## Li$_3$P$_3$O$_3$N$_4$ [No. 174]
r²SCAN results
average volume per atom: 10.3 Å³/atom

## 3-fold coordinated V$_O$ with a neighboring Y atom in HfO$_2$ for Δμ(O) = −1.5 eV
VASP (PBEsol, Makov-Payne) results
optical depth of the first trapped electron: 2.32 eV
effective U: 0.713 eV
E$_B$: 0.765 eV

## AcOBr [No. 129]
r2SCAN+D4 results
average volume per atom: 22.9 Å³/atom
measured: volume = 22.62 Å³/atom (diffraction)

## Si(111) surface with 2/3 ML H and 1/3 ML SH at a strain of −2%
PBEsol results
grafting energy: -0.144 eV per site

## O3-NaScO2 [R-3m]
r²SCAN results
computed band-gap energy: 4.58 eV

## PbB$_2$TeO$_6$ [No. 148]
r2SCAN+rVV10 results
effective mass of electrons: 0.92 m_e

## ThOI$_2$ [No. 194]
r2SCAN+rVV10 results
average volume per atom: 28.8 Å³/atom

## Cd$_4$Ge$_3$Se$_{10}$ [No. 5]
r2SCAN+rVV10 results
average volume per atom: 27.6 Å³/atom

## Al2O3: α-Al2O3 with 1 Ga and 1 O added, and 1 Al removed, structure 8a6139
Our DFT code (PBEsol) results
net change in energy since the start: -0.23 eV

## CdSn$_2$Te$_4$ (cadmium tin telluride) [No. 166]
r2SCAN+rVV10 results
net magnetic moment μ: 0.00 μB per atom

## LiBaPdGe (lithium barium palladium germanide) [No. 11], (001) facet
PBE results
vacuum work function: 1.89 eV

## PbSnO4 [P2/c]
HSE06 results
computed direct band gap: 1.48 eV

## CsZr$_2$Te$_3$ (cesium zirconium telluride) [No. 187]
PBEsol results
net magnetic moment μ: 0.00 μB per atom

## ZrCl [P-3m1]
optB86b-vdW results
average volume per atom: 21.9 Å³/atom
measured: ZrCl (R-3m): volume = 22.37 Å³/atom (diffraction)

## YAg intermetallic [No. 221]
r²SCAN results
net magnetic moment μ: 0.00 μB per atom

## ZrO2: monoclinic ZrO2 with 1 C and 1 Y added, and 1 Zr removed, in charge state −1, structure 58feee
Our DFT code (PBEsol) results
net change in energy since the start: 0.95 eV